Calculated properties

Task: estimate the DD-r2SCANH result for orthorhombic Fr2CuAgO4 (space group Amm2, #38) (+3% uniaxial strain along [100]).
Answer: computed direct band gap 3.975 eV

Task: estimate the r2SCAN result for orthorhombic ordered ZrAgAl0.75Ga0.25 (space group Imm2, #44).
Answer: density of states N(E) averaged over approximately E_F ± 0.4 eV 0.598 states/eV per atom and ω_max(Γ) of the simulation cell 317.3 cm-1

Task: estimate the r2SCAN result for cubic NbSi (space group Pm-3m, #221).
Answer: D_calc 6.459 g/cm3, mean nearest-neighbor separation 2.724 Å, a-axis length 3.145 Å and minimum distance from Nb to any other atom 2.724 Å

Task: estimate the HSE06+D3 result for monoclinic CaClI (space group C2/m, #12) (+3% uniaxial strain along [001]).
Answer: min. optical phonon freq. at Γ (imag. as negative) 44.40 cm-1

Task: estimate the r2SCAN result for cubic MgTiCuZn (space group F-43m, #216).
Answer: volume 15.1 Å3/atom

Task: estimate the HSE06 result for tetragonal ScPtC2 (space group P4/nmm, #129).
Answer: computed band gap 0.00 eV

Task: estimate the PET-OMat-S (machine-learned potential) result for orthorhombic CaAu2 (space group Imma, #74).
Answer: volume 23.0 Å3/atom
Measurements on it find a volume of 21.88 Å³/atom (diffraction).

Q: What does LDA give for rhombohedral KNaSnPbBr6 (space group R3, #146) (remark: doubtful: it includes the strain energy of another functional's geometry)?
A: The enthalpy of formation is -1.39 eV/atom.

Q: What does r2SCAN give for trigonal GaB2P2Sb (space group P3m1, #156)?
A: The a-axis length is 3.599 Å, the cell parameter along the c axis is 8.906 Å, the D_calc is 4.572 g/cm3 and the mean nearest-neighbor separation is 2.122 Å.

Task: estimate the MACE-MPA-0 (machine-learned potential) result for YZnSbO (space group R-3m).
Answer: enthalpy of formation -1.65 eV/atom

Q: What does HSE06+D3 give for 3R-gallium(II) selenide?
A: The volume is 25.0 Å3/atom.
Measurements on GaSe (P63/mmc) find a volume of 24.13 Å³/atom (diffraction).

Task: estimate the r2SCAN+D3(BJ)-ATM result for YLuO3 (space group Pnma) (+3% biaxial strain in the (001) plane).
Answer: mean clamped-ion dielectric constant 4.121 and directionally averaged long-wavelength refractive index 2.030

Q: What does PET-OMat-S (machine-learned potential) give for tetragonal Zr3In2Al (space group P4/mmm, #123)?
A: The G_VRH is 46.09 GPa, the E_Hill is 118.9 GPa, the elastic constant C11 is 151.0 GPa, the elastic constant C12 is 56.68 GPa, the elastic constant C13 is 73.36 GPa and the elastic constant C33 is 140.7 GPa.

Q: What does r2SCANh give for tetragonal CuAgBr2 (space group P-4m2, #115) (remark: doubtful: it includes the strain energy of another functional's geometry)?
A: The mixing enthalpy with respect to F-43m CuBr and F-43m AgBr is 6.871 meV per atom.

Task: estimate the r2SCAN+rVV10 result for trigonal Pt3NbSe2Te6 (space group P3m1, #156).
Answer: volume 24.9 Å3/atom

Task: estimate the MS1 result for rhombohedral TaV2MoO6 (space group R3, #146) (at 7.5 GPa) (remark: doubtful).
Answer: total magnetic moment per atom 0.30 Bohr magnetons per atom

Q: What does r2SCAN give for monoclinic ordered CaTiSn0.5Si0.5O5 (space group C2, #5) (+0.75% biaxial strain in the (010) plane)?
A: The min. optical phonon freq. at Γ (imag. as negative) is -155.5 cm-1.

Q: What does LDA give for Ga4SnSb2Te (space group I-42m) (at 8 GPa)?
A: The min. optical phonon freq. at Γ (imag. as negative) is 32.26 cm-1.

Q: What does PBEsol give for cubic V6CuAu (space group Pm-3, #200) (remark: doubtful)?
A: The total magnetic moment per atom is 0.16 Bohr magnetons per atom.

Q: What does SCAN+rVV10 give for orthorhombic indium(I) sulfide (space group Cmcm, #63) (-4.5% biaxial strain in the (001) plane)?
A: The density of states N(E) averaged over approximately E_F ± 0.2 eV is 0.206 states/eV per atom, the E(ε) − E(0) is 52.21 meV per atom and the average in-plane stress (tensile positive) is -8.079 GPa.

Task: estimate the PBEsol result for tetragonal NbAuAl2 (space group P4/mmm, #123).
Answer: Debye temperature from elastic wave velocities 373.1 K

Task: estimate the r2SCAN result for rhombohedral CsCl3 (space group R-3m, #166) (on the lattice of CsBr3).
Answer: min. optical phonon freq. at Γ (imag. as negative) 11.59 cm-1, mean clamped-ion dielectric constant 2.740, directionally averaged long-wavelength refractive index 1.655 and optical birefringence (extraordinary minus ordinary) 0.509

Task: estimate the PBEsol result for rhombohedral Ba2Zn3Ag (space group R-3m, #166).
Answer: min. optical phonon freq. at Γ (imag. as negative) 43.51 cm-1

Task: estimate the PBEsol result for orthorhombic WHfTaC3 (space group Imm2, #44) (remark: without LO-TO splitting).
Answer: ω_max(Γ) 666 cm-1

Q: What does MACE-MPA-0+D3(BJ) (machine-learned potential) give for monoclinic zirconium trisulfide (space group P21/m, #11) (+2.25% uniaxial strain along [100])?
A: The min. optical phonon freq. at Γ (imag. as negative) is 55.20 cm-1.

Task: estimate the r2SCAN result for rhombohedral Cu2SnSb (space group R3m, #160) (on the lattice of Au2SnSb).
Answer: computed band gap 0.00 eV

Task: estimate the LDA result for Cd2Si2P3As (space group C2).
Answer: effective mass of electrons 0.33 m₀

Task: estimate the HSE06 result for monoclinic ordered K0.5Rb0.5LiCdO2 (space group Cm, #8).
Answer: computed band gap 2.68 eV

Task: estimate the r2SCAN+D3(BJ)-ATM result for pseudobrookite-type magnesium dititanate.
Answer: enthalpy of formation -3.31 eV/atom
In the lab, it shows a formation enthalpy of -2509 kJ/mol, or -3.251 eV/atom (298 K, NIST-JANAF thermochemical tables).

Q: What does PBEsol give for Rb3AgTe (space group P63/m) (on the lattice of Cs3AgTe) (remark: doubtful)?
A: The density of states N(E) averaged over approximately E_F ± 0.2 eV is 0.423 states/eV per atom.

Q: What does PET-OMat-S (machine-learned potential) give for Mo3WN2 (space group Pmm2) (+2% uniaxial strain along [001], other dimensions held)?
A: The E(ε) − E(0) is 7.016 meV per atom and the uniaxial stress (+ tensile, − compressive) is 8.913 GPa.

Q: What does SevenNet-0 (machine-learned potential) give for cubic ZrMnCoGe (space group F-43m, #216) (+3% biaxial strain in the (001) plane)?
A: The E(ε) − E(0) is 1.446 meV per atom and the average in-plane stress (tensile positive) is 1.042 GPa.